{"compound": "Li5Fe2O7", "space_group": "P-1", "method": "r2SCAN+U", "magnetic moment [μ_B/atom]": 0.00}
{"compound": "cobalt(II) metavanadate", "space_group": "C2/m", "method": "r2SCAN+U", "formation energy from the elements [eV per atom]": -2.09}
{"compound": "γ-FeO(OH)", "space_group": "Cmc21", "method": "r2SCAN meta-GGA", "density [g/cc]": 3.99, "E_hull (compound itself excluded from the hull) [meV per atom]": 33, "cohesive energy [eV per atom]": 4.58, "experiment": "density 3.961 g/cm³ (lepidocrocite, X-ray)"}
{"compound": "La4IBrCl4", "space_group": "Cm", "method": "r2SCAN+rVV10", "volume per atom [Å^3/atom]": 32.2}
{"compound": "KMn4As3", "space_group": "P4/mmm", "method": "HSE06 hybrid DFT", "calculated minimum direct band gap [eV]": 1.22}
{"compound": "ScBO3", "space_group": "R32", "method": "r2SCAN meta-GGA", "volume per atom [Å^3/atom]": 10.2, "experiment": "ScBO3 (R-3c): volume 9.93 Å³/atom (diffraction)"}
{"compound": "yttrium tribromide", "space_group": "R-3", "method": "HSE06+D3", "volume per atom [Å^3/atom]": 33.0}
{"compound": "NaLa2TaO6", "space_group": "P21/c", "method": "GGA-PBE", "density [g/cc]": 6.72, "E_hull (compound itself excluded from the hull) [meV per atom]": -20, "cohesive energy [eV per atom]": 6.71}
{"compound": "GdGaAl", "space_group": "P6_3/mmc", "method": "GGA-PBE", "magnetic moment [μ_B/atom]": 0.00}
{"compound": "GdCoC2", "space_group": "Amm2", "method": "r2SCAN+rVV10", "formation energy from the elements [eV per atom]": -0.36}
{"compound": "SrAgP", "space_group": "P63/mmc", "method": "HSEsol", "volume per atom [Å^3/atom]": 22.6, "experiment": "volume 23.09 Å³/atom (diffraction)"}
{"compound": "Ti2SnB", "space_group": "P-6m2", "method": "r2SCAN meta-GGA", "density [g/cc]": 5.69, "E_hull (compound itself excluded from the hull) [meV per atom]": 425, "cohesive energy [eV per atom]": 4.96, "electronic density of states at the Fermi level N(E_F) [per eV per atom]": 0.41}